crystal; symmetry; case; theory; remark; result; measured
chalcopyrite CuGaTe2; I-42d; temperature: 300; HSE06+D3; -; lattice thermal cond. κ_latt ∥ c (T = 300 K, HSE06, Boltzmann eq.) 14.55 W m⁻¹ K⁻¹; thermal conductivity = 8 W/(m K) (polycrystal, 295 K, laser flash with Dulong-Petit heat capacity)
Hf2Te; C2/m; -; r²SCAN+rVV10; -; "hyperbolic window width ΔE 0.00 eV; chroma C* 6; CIE 1976 lightness (L*) 72.7; color coordinate a* 0.00; color coordinate b* 6; smallest principal value of ħω_p 1.57 eV"; -
CaLaFeWO6; P1; -; r²SCAN+U; -; "modulus of rigidity (G) 56 GPa; Young's modulus of elasticity 151 GPa"; -
ScTi4N6; Cmcm; -; r²SCAN+DMFT at 600 K with no U on the anions, paramagnetic, from the conductivity under 0.5 eV; -; DMFT plasma energy from the partial conductivity sum rule with a cutoff of 0.5 eV 2.61 eV; -
stannite-type CuZn2InSe4; -; -; r²SCAN+rVV10 with independent particles and HSE06's gap, at long wavelengths; -; "zero-frequency birefringence at the independent-particle level 0.042; independent-particle refractive index in the long-wavelength limit 2.67"; -
Nb3SBr6Cl; Cm; -; r²SCAN+rVV10; -; "modulus of rigidity (G) 19 GPa; Young's modulus of elasticity 49 GPa"; -
ordered Hg0.5Zn0.5S; R3m; -; r²SCAN with the gap of HSE06, with independent particles; -; highest principal refractive index n_max (1550 nm) 2.65; -
Tl2Ag2GeTe4; P2/c; element: Te; r²SCAN+rVV10, harmonic; -; "lowest zone-center optical phonon frequency from r2SCAN (imaginary modes shown as negative) -39 cm⁻¹; r2SCAN maximum zone-center phonon frequency without the nonanalytic correction 206 cm⁻¹; lowest wavenumber of the cell-doubling phonons calculated with r2SCAN (negative if imaginary) -38 cm⁻¹; wavenumber of the largest imaginary mode at the r²SCAN level (written as negative, 0 if absent) -39 cm⁻¹; highest r2SCAN phonon frequency 212 cm⁻¹"; -
hexagonal InGaO3; -; -; TASK; -; calculated energy difference ΔE_g between the smallest direct and fundamental band gaps in TASK 0.22 eV; -
In6WO12; R-3; compare: mixture; PBEsol; -; "V_PBEsol 12.32 Å³ per atom; PBEsol formation energy -1.750 eV per atom"; volume = 12.19 Å³/atom (diffraction)
Al4SiC4; Pnma; temperature: 900, bands: hse06, carriers: holes, doping: 19; perturbation theory (r²SCAN); -; high-frequency dielectric constant used as input to AMSET 7.1; -
Ca3Ag6In5; Immm; -; anisotropic Eliashberg theory in PBEsol; -; anisotropic Eliashberg T_c 0.6 K; -
CaAl2Sb2O7; R-3; temperature: 900, bands: hse06, carriers: electrons, doping: 19; perturbation theory (r²SCAN); -; high-frequency dielectric constant used as input to AMSET 3.5; -
melilite-type Sr2ZnSi2O7 (102) surface; -; -; r²SCAN; -; surface energy γ 1.09 J m-2; -
Ta3WS8; Imm2; -; r²SCAN+rVV10, with independent particles; -; "film extinction coefficient at 365 nm 1.28; refractive index n of the film at 365 nm 3.30"; -
Ni5ZrO4(BO3)2; Pmc21; -; r²SCAN+U; -; "density 5.27 g/cm3; ΔE vs. competing phases 51 meV per atom"; -
Y5Pt2O12 (001) surface; C2/m; -; r²SCAN; -; surface energy γ 1.30 J m-2; -
InSbTe4; C2/m; (310) surface; r²SCAN+rVV10; -; surface energy γ 0.26 J m-2; -
MgNi4Pt; F-43m; -; r²SCAN; -; formation energy from the elements -0.14 eV per atom; -
Rb2Te5; C2/m; -; HSEsol; without LO-TO splitting; ω_max(Γ) 176 cm⁻¹; -
AgFe2Mo3O12; P-1; -; r²SCAN+U; -; "modulus of rigidity (G) 26 GPa; Young's modulus of elasticity 66 GPa"; -
Ca2YRuO6; Pc; -; r²SCAN; -; "maximum local magnetic moment 1.60 μ_B; net magnetization 0.00 T; energy advantage of parallel spin alignment over the best alternative arrangement -16 meV per magnetic atom"; -
MgTaB4; P6/mmm; -; PBEsol; -; incompressibility 207 GPa; -
Cu2HgSiSe3S; Cm; -; r²SCAN; -; ε(0) 15.5; -